DFT results

rhombohedral CsBrF2 [R-3m] | PBEsol | C11 18.92 GPa | C12 11.56 GPa | C13 10.85 GPa | C33 14.38 GPa | C44 -0.76 GPa
cubic Ag4HF3 [Pm-3m] | HSE06 | calculated bandgap energy 2.01 eV
rhombohedral AgVF6 [R-3] | r2SCAN | ΔEf -2.56 eV/atom
tetragonal Co9B2Ge4 [I-42m], uniaxially strained by +4.5% along [001], zero transverse strain | r2SCAN | average nearest-neighbor distance ⟨dNN⟩ 2.185 Å | smallest first-neighbour distance of boron 2.125 Å | longest center-to-vertex distance in the B coordination polyhedron 2.229 Å
tetragonal Au3VO4 [I-42m] | PBEsol+DMFT | calculated bandgap energy 0.00 eV
GaAlSe3 [Cmc21], -1% uniaxial strain along [001] | HSE06+D3(BJ) | calculated min. direct gap 1.849 eV
tetragonal Ta2Re [I4/mmm], in the Ta2Cr lattice | r2SCAN | θD^el 378.7 K
rhombohedral V3Cr3RhGa [R3] | r2SCAN | average nearest-neighbor distance ⟨dNN⟩ 2.386 Å | length of lattice vector a 6.599 Å | c-axis lattice parameter 8.060 Å | mean Cr-site bond distance (CN = 14) 2.706 Å
rhombohedral lutetium scandate (LuScO3) [R3m] | PBEsol | C13 115.2 GPa | C33 227.2 GPa | C44 68.25 GPa | Poisson's ratio (Voigt–Reuss–Hill average) 0.333 | longitudinal sound velocity vl (polycrystalline) 6.050 km s⁻¹ | polycrystalline transverse sound velocity 3.025 km s⁻¹
TbTe [Fm-3m], +1% biaxial strain in the (110) plane | HSE06 | calculated bandgap energy 0.00 eV
rhombohedral cadmium sulphide (CdS) [R3m] | r2SCAN | K0 60 GPa [measured: CdS (P63mc): bulk modulus 59 GPa]
monoclinic InAlTe2 [Cm], +1.5% strain applied along the [100] axis | HSE06 | length of lattice vector a 7.001 Å | lattice parameter b 12.58 Å | c-axis lattice parameter 6.864 Å | density ρ 5.043 g/cc | average nearest-neighbor distance ⟨dNN⟩ 2.774 Å | smallest first-neighbour distance of indium 3.246 Å
trigonal Ir2Pt7 [P-31m] | MACE-MPA-0 (machine-learned potential) | arithmetic mean of the Voigt and Reuss shear moduli 78.27 GPa | Young's modulus E in the Hill approximation 214.3 GPa | C11 391.8 GPa | C12 222.1 GPa | C13 205.1 GPa | C33 402.9 GPa
tetragonal AgTiPt6 [P4/mmm] | r2SCAN | average DOS within approximately ±0.2 eV of the Fermi level 0.804 states/eV per atom
ScRh2CuB [P4/mmm] | LDA | average DOS within approximately ±0.2 eV of the Fermi level 0.331 states/eV per atom
tetragonal RuFeCoGa [P42/mmc] | MACE-MPA-0 (machine-learned potential) | V/N 12.8 A^3/atom
Y2GaAlN4 [C2/m] | r2SCAN | mean Ga-site bond distance (CN = 6) 2.218 Å
In6MoO12 [R-3] | HSE06 | ΔEf -1.65 eV/atom
ScLi4Sn [F-43m] | r2SCAN | V/N 18.0 A^3/atom
TlHgNO3Cl2 [P63/mmc] | SG4 (remark: doubtful: it relaxed to a cell whose proportions differ from the given one's by over 8%) | V/N 21.0 A^3/atom
rhombohedral HgCd3TeSe3 [R3m] | MACE-MPA-0 (machine-learned potential) | V/N 32.0 A^3/atom
V3Si5C8 [P3m1] | PET-OMat-S (machine-learned potential) | arithmetic mean of the Voigt and Reuss shear moduli 95.73 GPa | Young's modulus E in the Hill approximation 246.9 GPa | C11 370.0 GPa | C12 105.2 GPa | C13 110.4 GPa | C33 367.8 GPa
tetragonal CrPt3 [I4/mmm], ferromagnetic alignment | PBEsol | average DOS within approximately ±0.4 eV of the Fermi level 1.089 states/eV per atom | spin polarisation near the Fermi level 44.20 % | maximum local spin moment 2.195 Bohr magnetons [measured: CrPt3 (Pm-3m): ordered moment 2.22 μB (for Cr, 300 K, ordered alloy)]
Ag2TiN2 [P-3m1] | PBEsol | C33 229.1 GPa | C44 19.08 GPa | Poisson's ratio (Voigt–Reuss–Hill average) 0.374 | longitudinal sound velocity vl (polycrystalline) 5.355 km s⁻¹ | polycrystalline transverse sound velocity 2.401 km s⁻¹ | θD^el 351.0 K
rhombohedral Cu6Ge [R-3m] | SG4 | calculated bandgap energy 0.00 eV
Hf2PtNiSi2 [R3m] | PBEsol (remark: doubtful) | me* 1.19 m_e
monoclinic hexaindium heptasulfide (In6S7) [P21/m] | HSE06 | calculated bandgap energy 0.83 eV [measured: band gap 0.64 eV (single crystal, electrical conductivity and Hall coefficient against temperature)]
trigonal La3YLu2O9 [P3m1], -1% equibiaxial strain in (10-10) | r2SCAN | me* 2.02 m_e
monoclinic C7H6N2 [P21], under an applied pressure of 1.5 GPa | r2SCAN+D3(BJ) | me* 2.57 m_e
RbPrSe2 [R-3m], +1.6% biaxial strain in the (10-10) plane | MACE-MPA-0 (machine-learned potential) | V/N 34.7 A^3/atom [measured: unstrained RbPrSe2 (R-3m): volume 32.34 Å³/atom (153 K, diffraction)]
rhombohedral Nb2ZnAl3 [R-3m] | MACE-MPA-0 (machine-learned potential) | ΔEf -0.32 eV/atom
orthorhombic CoPd [Pmma], under an applied pressure of 20 GPa | PET-OMat-S (machine-learned potential) | arithmetic mean of the Voigt and Reuss shear moduli 113.4 GPa | Young's modulus E in the Hill approximation 308.5 GPa | Poisson's ratio (Voigt–Reuss–Hill average) 0.360 | longitudinal sound velocity vl (polycrystalline) 6.714 km s⁻¹ | polycrystalline transverse sound velocity 3.136 km s⁻¹ | θD^el 460.4 K